DFT results

compound, space group, method, remark, result, experiment
calciotantite (CaTa4O11), -, HSE, -, calculated E_g^dir 5.23 eV; calculated band gap in the presence of spin-orbit coupling 4.95 eV; ρ 7.61 g/cc; energy above the convex hull of competing phases -19 meV/atom, "band gap 4.4 eV (powder), band gap 4.5 eV (optical transmission), density 7.58 g/cm³ (directly measured density)"
LuAgS2, "I41md, No. 109", HSE, -, calculated E_g^dir 3.29 eV, -
LiCrTcO4, "P21, No. 4", r²SCAN+U, -, calculated E_g^dir 1.02 eV, -
RbAgBr4, "P21/c, No. 14", HSE, -, calculated E_g^dir 1.62 eV, -
Li4ZnS3, "P3m1, No. 156", HSE, -, calculated E_g^dir 2.62 eV, -
Li2CrO2, "Immm, No. 71", r²SCAN+rVV10, -, calculated E_g^dir 1.71 eV, -
DyHO, "Pnma, No. 62", HSE, 4f levels left out, calculated E_g^dir 4.71 eV, -
Tl2Hg2CdTe4, "Cc, No. 9", HSE, -, calculated E_g^dir 1.08 eV, -
vacancy-ordered double perovskite cesium hexachlorostannate(IV), "Fm-3m, No. 225", HSEsol, -, calculated E_g^dir 4.15 eV; ρ 3.53 g/cc; energy above the convex hull of competing phases -82 meV/atom, band gap 3.9 eV (vacancy-ordered double perovskite)
ordered InTe0.5S0.5, "Pm, No. 6", HSE, -, calculated E_g^dir 1.24 eV, -
La2CeO5, "Pnma, No. 62", HSE, -, calculated E_g^dir 3.63 eV, -
Tl3SnSbSe4, "Cm, No. 8", HSE, -, calculated E_g^dir 0.66 eV, -
Cs2HfO3, "C2/m, No. 12", HSE, -, calculated E_g^dir 4.14 eV, -
chalcopyrite CuGaS2, I-42d, r²SCAN, -, calculated E_g^dir 1.25 eV, band gap 2.43 eV
YScO3 (yttrium orthoscandate), "R3c, No. 161", HSE, -, calculated E_g^dir 6.27 eV, -
BaCa2F6, "P63/mcm, No. 193", HSE, -, calculated E_g^dir 8.67 eV, -